Computed values

optB88-vdW predicts that a neutral tin-on-tellurium antisite in AgSn<sub>2</sub>TeSe<sub>3</sub> in R-3m (28-atom simulation cell) has a N(E) within ~0.4 eV of E<sub>F</sub> of 0.339 states/eV per atom.
r2SCAN predicts that a neutral carbon-on-nitrogen antisite (site 2 of 3) in Hf<sub>5</sub>ZrC<sub>3</sub>N<sub>3</sub> in P3m1 (36-atom simulation cell) has a N(E) within ~0.4 eV of E<sub>F</sub> of 0.200 states/eV per atom.
PBEsol+SOC predicts that a cobalt dopant on a tantalum site (10-fold site) in Ta<sub>2</sub>Si in Pnma (1/16 substitution) has a N(E) within ~0.4 eV of E<sub>F</sub> of 0.486 states/eV per atom, a total spin moment per cell of 1.207 μB, a largest on-site spin moment of 0.877 μB and a maximum on-site orbital magnetic moment (absolute value) of 0.079 μB.
vdW-DF-C09 predicts that a lead dopant on a silicon site in 1T-SiTe<sub>2</sub> (1/9 substitution) has a N(E) within ~0.4 eV of E<sub>F</sub> of 0.446 states/eV per atom.
HSE06 gives a scandium dopant on a tin site in Cu<sub>3</sub>Sn in P6<sub>3</sub>/mmc (1/6 substitution) a N(E) within ~0.4 eV of E<sub>F</sub> of 0.252 states/eV per atom.
rev-vdW-DF2 predicts that Hf<sub>2</sub>Zr<sub>2</sub>S<sub>5</sub>Te<sub>3</sub> in P1 has a N(E) within ~0.4 eV of E<sub>F</sub> of 0.209 states/eV per atom.
r2SCAN gives a platinum dopant on a silver site in Mg<sub>4</sub>PdAg<sub>2</sub> in R-3m (1/8 substitution) a N(E) within ~0.4 eV of E<sub>F</sub> of 0.319 states/eV per atom.
r2SCAN+SOC gives a neutral copper-on-aluminum antisite in RhCuAl<sub>2</sub> in Fm-3m (32-atom simulation cell) a N(E) within ~0.4 eV of E<sub>F</sub> of 0.354 states/eV per atom.
HSE12s predicts that a lanthanum dopant on a calcium site (9-fold site) in Ca<sub>5</sub>Cu<sub>2</sub>Cd in Fmmm (1/20 substitution) has a N(E) within ~0.4 eV of E<sub>F</sub> of 0.612 states/eV per atom.
r2SCAN+SOC gives a neutral missing titanium atom (site 3 of 4) in Ti<sub>8</sub>ZnSb<sub>2</sub> in P-1 (33-atom simulation cell) (remark: doubtful: the average over energy may be far from the value at the Fermi level itself, and can even change the other way) a N(E) within ~0.4 eV of E<sub>F</sub> of 1.069 states/eV per atom.
HSE06 gives a neutral V vacancy in VCr3 in Cmcm (32-atom cell) a N(E) within ~0.4 eV of E<sub>F</sub> of 0.503 states/eV per atom.
HSE06 gives N substituting for C (next to 4 W) in W2TiSiC4 in P3m1 (1 in 16) (remark: doubtful: the average over energy may be far from the value at the Fermi level itself, and can even change the other way) a N(E) within ~0.4 eV of E<sub>F</sub> of 0.304 states/eV per atom.
PBEsol predicts that a neutral iron-on-tantalum antisite in TaMoFe<sub>4</sub> in F-43m (24-atom simulation cell) has a N(E) within ~0.4 eV of E<sub>F</sub> of 1.332 states/eV per atom, a spin polarisation near the Fermi level of -1.82 %, a total spin moment per cell of 18.32 μB and a largest on-site spin moment of 2.037 μB.
r2SCAN gives a tin dopant on a gallium site in Hf<sub>4</sub>GaC<sub>2</sub>Se in P-6m2 (1/4 substitution) a N(E) within ~0.4 eV of E<sub>F</sub> of 0.230 states/eV per atom.
GAM predicts that Hf<sub>3</sub>Zr<sub>2</sub>V<sub>3</sub>N<sub>8</sub> in R3m (remark: doubtful: the cell's symmetry or starting geometry may have kept it from a lower structure) has a N(E) within ~0.4 eV of E<sub>F</sub> of 0.564 states/eV per atom.
HSE06 predicts that a neutral missing gold atom (12-fold site) in CaAu<sub>10</sub>Cu<sub>2</sub> in P-1 (26-atom simulation cell) has a N(E) within ~0.4 eV of E<sub>F</sub> of 0.232 states/eV per atom.
r2SCAN gives a thallium dopant on a gallium site in MgIn<sub>9</sub>Ga<sub>2</sub> in P4/mmm (1/4 substitution) a N(E) within ~0.4 eV of E<sub>F</sub> of 0.398 states/eV per atom.
HSE06 gives anticotunnite Mg<sub>2</sub>Si a N(E) within ~0.4 eV of E<sub>F</sub> of 0.130 states/eV per atom.
mBEEF predicts that Ta<sub>5</sub>Ti<sub>3</sub>C<sub>8</sub> in R3m has a N(E) within ~0.4 eV of E<sub>F</sub> of 0.280 states/eV per atom.
LDA gives Sb substituting for Sn in Ti5Sn3 in P63/mcm (1 in 12) a N(E) within ~0.4 eV of E<sub>F</sub> of 0.981 states/eV per atom.
LDA predicts that a neutral missing nickel atom (next to 7 Fe, 4 Ni and 1 Si) in Fe<sub>5</sub>Ni<sub>6</sub>Si in C2/m (24-atom simulation cell) has a N(E) within ~0.4 eV of E<sub>F</sub> of 0.834 states/eV per atom, a spin polarisation near the Fermi level of -43.39 %, a total spin moment per cell of 31.07 μB and a largest on-site spin moment of 2.658 μB.
HSE06 gives neutral interstitial strontium in Sr<sub>6</sub>Mg<sub>2</sub>N in Fm-3m (36-atom simulation cell) a N(E) within ~0.4 eV of E<sub>F</sub> of 0.748 states/eV per atom.
PBEsol gives neutral interstitial oxygen in Ca<sub>6</sub>NbO<sub>8</sub> in Fm-3m (30-atom simulation cell) a N(E) within ~0.4 eV of E<sub>F</sub> of 0.002 states/eV per atom.
LDA gives L12 CrPt3 in Pm-3m a N(E) within ~0.4 eV of E<sub>F</sub> of 1.141 states/eV per atom, a spin polarisation near the Fermi level of 59.11 % and a largest on-site spin moment of 2.588 μB. When it is measured, the ordered moment is 2.88 μB (for Cr, polarized neutron diffraction).